Simulation summary

Q: What does r2SCAN+rVV10 give for rhombohedral AcNaSe<sub>2</sub> [R-3m]?
A: The cell volume per atom is 30.0 Å³/atom.

Q: What does an independent-particle absorption spectrum (r2SCAN+D4, shifted to HSE06's gap) give for LiSbS2 [Pnma] (gap: HSE06, wavelength: 589, thickness: 500)?
A: The computed offset of the absorption edge above E<sub>g</sub> is 0.08 eV, the spread of the absorption onset energy E<sub>onset</sub> between polarisations is 0.29 eV, the absorption coefficient at 589 nm is 0.00 per μm and the theoretical maximum solar cell efficiency for a film 500 nm thick is 12.7 %.

Q: What does DFT-PBE give for TbCrO3 [Pnma] (remark: 4f moments left out)?
A: The total magnetic moment per atom is 0.00 Bohr magnetons per atom.

Task: estimate the r2SCAN+rVV10 result for NaSbSe2 [P2/c].
Answer: ρ<sub>calc</sub> 4.74 g cm⁻³, energy relative to the most stable decomposition products -54 meV/atom and atomization energy per atom 3.08 eV/atom
In the lab, NaSbSe2 (β, NaCl type, high-temperature modification, Fm-3m) shows a density of 4.73 g/cm³ (X-ray density).

Task: estimate the DFT-r2SCAN result for K2NiF4-type Ca<sub>2</sub>SiO<sub>4</sub>.
Answer: B<sub>0</sub> 172 GPa
As measured, Ca2SiO4 (P21/c) has a bulk modulus of 103 GPa (powder).

Q: What does r2SCAN+U give for monoclinic Fe<sub>5</sub>NiO<sub>8</sub> [C2/m]?
A: The computed lowest direct bandgap is 0.52 eV.

Task: estimate the DFT-PBE result for cubic TiNaCs<sub>2</sub>Cl<sub>6</sub> [Fm-3m].
Answer: largest atomic magnetic moment 0.80 μB, saturation magnetic polarisation J<sub>s</sub> 0.04 T and energy of the lowest non-ferromagnetic order relative to the ferromagnetic state 2 meV per magnetic atom

Task: estimate the DFT-HSE06 result for rhombohedral RbBe<sub>2</sub>BO<sub>3</sub>F<sub>2</sub> [R32].
Answer: computed band gap 7.94 eV
As measured, RbBe2BO3F2 (R32) has an optical gap of 8.18 eV (UV absorption edge).

Q: What does DFT-r2SCAN give for tetragonal Ni<sub>5</sub>Fe<sub>4</sub>As<sub>5</sub> [I-4]?
A: The total magnetic moment per atom is 1.21 Bohr magnetons per atom.

Task: estimate the DFT-r2SCAN result for Rb2Ti3Ru3Te6 [P-6].
Answer: total magnetic moment per atom 0.00 Bohr magnetons per atom

Q: What does DFT-r2SCAN give for cubic SnAu<sub>2</sub>Gd [Fm-3m]?
A: The total magnetic moment per atom is 0.00 Bohr magnetons per atom.

Q: What does DFT-r2SCAN give for EuNbO3 [Imma]?
A: The cell volume per atom is 13.0 Å³/atom.
Experiment gives it a volume of 12.99 Å³/atom (300 K, diffraction).